PBEsol gives Ag2Ga2SeTe3 (Pmm2) (at 4.5 GPa) (remark: doubtful) a density of states within about 0.2 eV of the Fermi level of 0.419 states/eV per atom.

optB88-vdW predicts that TaSi2C3 (Imm2) (+2% biaxial strain in the (001) plane) has a density of states within about 0.2 eV of the Fermi level of 0.228 states/eV per atom.

GFN1-xTB (tight binding) gives HfTi3O8 (P2) (+2% uniaxial strain along [001]) a volume of 9.7 Å³/atom.

r2SCAN+rVV10 predicts that In3Pb2Se2 (R-3m) has a density of states within about 0.2 eV of the Fermi level of 0.566 states/eV per atom.

HSE06@PBE gives LiBiTeO6 (Imma) a calculated band gap of 1.68 eV.

PBE gives Al12Sb3PAs8 (Cm) (+0.5% biaxial strain in the (001) plane) a volume of 25.0 Å³/atom.

r2SCAN predicts that TiNb (R-3m) has a density of states within about 0.2 eV of the Fermi level of 1.471 states/eV per atom and a mean Fermi velocity of 4.172 10⁵ m/s.

PBE gives β-Fe2PO5 (I41/amd) (remark: doubtful) a density of states within about 0.4 eV of the Fermi level of 0.257 states/eV per atom.

PBEsol gives SnZrO3 (R3m) (-1% biaxial strain in the (0001) plane) an energy relative to the unstrained cell of 2.596 meV/atom and a mean in-plane stress, positive in tension of -2.689 GPa.

PBEsol gives β-trisilicon tetranitride (+2% uniaxial strain along [0001], other dimensions held) (remark: without LO-TO splitting) a top optical phonon of 1014 cm-1. As measured, unstrained Si3N4 (P63/m) has a highest zone-centre phonon of 1047 cm⁻¹ (Raman).

MEAM (force field) gives PtFe (R-3m) (+1.5% shear strain between [0001] and [1-100]) an energy relative to the unstrained cell of 0.572 meV/atom and a shear stress of 0.896 GPa.

PBE predicts that MoSeTe (Amm2) (remark: doubtful: it includes the strain energy of another functional's geometry) has an energy relative to the Pm order of 10.27 meV/atom.

PBEsol predicts that Ag5CuSn2 (Pmm2) (+0.75% uniaxial strain along [100]) has a density of states within about 0.2 eV of the Fermi level of 0.264 states/eV per atom, an energy relative to the unstrained cell of 0.271 meV/atom and a uniaxial stress, positive in tension of 0.782 GPa.

MS2 gives a nanosheet of CaH2O2 an electron affinity of 0.94 eV.

PBEsol predicts that Si2GeO6 (C222) (+3% biaxial strain in the (100) plane) (remark: doubtful) has a shortest distance from Ge to its first shell of neighbours of 1.760 Å and a longest distance from Ge to its first shell of neighbours of 1.760 Å.

HSE06 predicts that hexagonal-diamond germanium (+1.5% shear strain between [1-100] and [0001]) (remark: doubtful: the step to a band edge, which was taken from another method's bands, may not hold here) has a calculated band gap of 0.00 eV.